Simulation summary

Q: What does DFT (r2SCAN) give for cubic perovskite GeO3Ti?
A: The D_calc is 4.889 g/cm^3, the ⟨dNN⟩ is 2.086 Å, the cell length a is 3.854 Å and the average distance from the Ge site to its 12 nearest neighbors is 2.725 Å.

Task: estimate the LAK result for rock-salt silver chloride (Fm-3m, No. 225).
Answer: mean atomic volume 22.9 Å^3/atom
When it is measured, the volume is 21.33 Å³/atom (diffraction).

Task: estimate the DFT (PBEsol) result for CHfNZr (P2_1/m, No. 11) (+2.25% shear strain between [100] and [010]).
Answer: D(E) averaged from about 0.2 eV below to about 0.2 eV above EF 0.256 states/eV per atom, strain energy 3.558 meV/atom and shear stress τ 4.214 GPa

Task: estimate the DFT (PBEsol) result for Al2Cu5Ni (R-3m, No. 166).
Answer: ΔEf -0.21 eV/atom

Task: estimate the LDA+U result for FeLi2O3 (Cmc2_1, No. 36) (+2% biaxial strain in the (100) plane).
Answer: maximum local spin moment 3.348 μ_B

Q: What does PET-OMAD-S+D3(BJ) (machine-learned potential) give for Ta3NbO10 (Amm2) (-2.4% biaxial strain in the (001) plane)?
A: The mean atomic volume is 16.4 Å^3/atom.

Q: What does DFT (PBEsol) give for ordered Ta0.5Nb0.5N (P321, No. 150) (+0.75% uniaxial strain along [1-100])?
A: The average transverse strain is -0.194 %.

Q: What does DFT (PBEsol) give for a sheet of ZrSnSe2Te2 (+2.4% uniaxial strain along a shortest lattice vector)?
A: The in-plane lateral strain is -0.772 %.

Q: What does PET-OMAD-S (machine-learned potential) give for MgZnO2 (R3m) (-2.25% biaxial strain in the (10-10) plane, other dimensions held)?
A: The lowest optical phonon frequency at Γ (imaginary shown as negative) is 107.5 cm-1.

Task: estimate the DFT (PBE) result for an isolated sheet of Pt3S5Se (+2.25% biaxial strain in its plane).
Answer: strain energy 11.96 meV/atom and avg. in-plane σ2D (tension > 0) 2.258 N/m

Task: estimate the rigid-ion Morse (force field) result for Ba2ZrTiO6 (Fm-3m) (-1.6% biaxial strain in the (110) plane).
Answer: strain energy 7.498 meV/atom and direction-averaged in-plane stress σip (positive for tension) -5.606 GPa

Task: estimate the rev-vdW-DF2 result for ordered PdSe1.5S0.5 (P2_1, No. 4) (+2% biaxial strain in the (001) plane, other dimensions held).
Answer: D(E) averaged from about 0.4 eV below to about 0.4 eV above EF 0.259 states/eV per atom, strain energy 9.886 meV/atom and direction-averaged in-plane stress σip (positive for tension) 3.733 GPa

Task: estimate the r²SCAN+rVV10 result for HfNBr (R-3m) (on the lattice of HfNCl).
Answer: lowest optical phonon frequency at Γ (imaginary shown as negative) 95.52 cm-1

Q: What does DFT (PBEsol) give for GeSb2Se2Te2 (R-3m, No. 166) (at 3 GPa)?
A: The D(E) averaged from about 0.2 eV below to about 0.2 eV above EF is 0.441 states/eV per atom.

Q: What does DFT (PBE) give for Ag5CuSn2 (Pmm2, No. 25)?
A: The ΔEf is 0.01 eV/atom.

Task: estimate the optB88-vdW result for Hf2ZrTiN4 (P2/m).
Answer: D(E) averaged from about 0.2 eV below to about 0.2 eV above EF 0.370 states/eV per atom

Task: estimate the DFT (r2SCAN) result for cristobalite-type boron phosphate (I-4, No. 82) (+2.25% biaxial strain in the (001) plane).
Answer: lowest optical phonon frequency at Γ (imaginary shown as negative) 223.6 cm-1

Task: estimate the DFT (PBEsol) result for Co2Fe2Ni7Ti (P-4m2, No. 115) (on the lattice of MnFe2Co2Ni7).
Answer: D(E) averaged from about 0.4 eV below to about 0.4 eV above EF 0.811 states/eV per atom, spin polarisation near the Fermi level -36.15 % and maximum local spin moment 2.755 μ_B

Q: What does DFT (PBEsol) give for Ba5In4S7Te4 (Imm2) (+2% biaxial strain in the (001) plane)?
A: The mean atomic volume is 31.5 Å^3/atom.
In the lab, unstrained Ba5In4S7Te4 (Imm2) shows a volume of 31.43 Å³/atom (293 K, diffraction).

Task: estimate the PET-OMat-S (machine-learned potential) result for InO3W (Pm-3m, No. 221) (started as R-3c).
Answer: mean atomic volume 13.5 Å^3/atom

Task: estimate the GFN1-xTB (tight binding) result for B1 silicon carbide.
Answer: total energy with respect to the R3m structure 830.0 meV/atom

Task: estimate the PBE0@PBE result for CsNaTe (P4/nmm, No. 129).
Answer: calculated energy gap 3.40 eV

Task: estimate the Stillinger-Weber (force field) result for wurtzite CdS (P63mc) (+2% biaxial strain in the (10-10) plane, other dimensions held) (remark: without LO-TO splitting).
Answer: highest Γ-point phonon frequency 371 cm-1
In experiments on CdS (F-43m), the highest zone-centre phonon is 246 cm⁻¹ (film, 4.1 nm, 100 K, in situ resonant Raman).

Task: estimate the HSE06@PBE result for CaCd2P2 (P-3m1, No. 164) (+0.8% uniaxial strain along [11-20]).
Answer: calculated energy gap 1.65 eV
When unstrained CaCd2P2 (P-3m1) is measured, the band gap is 1.58 eV (powder, photoluminescence).